First-principles data

Formula & Symmetry & System & lab value & Method & Volume [Å³ per atom] \\
\hline
Ti6IrBi & Pm-3 & +1.5% (001) biaxial strain & - & hybrid DFT (HSE06) & 17.1 \\
Sr2AgHg & Amm2 & - & - & rev-vdW-DF2 & 32.5 \\
MoFe2Si & I4/mmm & - & - & DFT (r2SCAN) & 11.9 \\
Pb3SSeTe & P3m1 & - & - & PET-OMat-S (machine-learned potential) & 30.7 \\
VRuCoSi3 & R3m & +2% (0001) biaxial strain & - & N12 & 13.6 \\
layered hexagonal MgMoN2 & - & -1% axial strain in the [0001] direction & unstrained MgMoN2 (P63/mmc): volume = 9.68 Å³/atom (298 K, diffraction) & vdW-DF-C09 & 9.6 \\
YScGa2N4 & P4mm & - & - & AM05 & 11.4 \\
Ba3Mg2As4 & C2/m & - & - & DFT-PBEsol & 28.7 \\
BeMgSn2Sb4 & I-42m & - & - & DFT-PBEsol & 30.8 \\
CuHg2GaTe4 & I-4 & - & - & hybrid DFT (HSE06) & 31.2 \\
RbMoTeO6 & P312 & +1% uniaxial strain along [0001] & - & DFT-PBEsol & 17.1 \\
Ga5N3As2 & R3m & +2% (10-10) biaxial strain & - & DFT (r2SCAN) & 15.9 \\
chalcopyrite MgSiAs2 & I-42d & -1.5% biaxial strain in the (001) plane & - & B3PW91 & 23.3 \\
Li2Sn2Se3 & C2/m & - & - & DFT (r2SCAN) & 24.8 \\
BaLaPt4 & F-43m & - & - & r2SCAN+SOC & 20.5 \\
Al5P3AsSb & R3m & - & - & DFT-PBEsol & 22.5 \\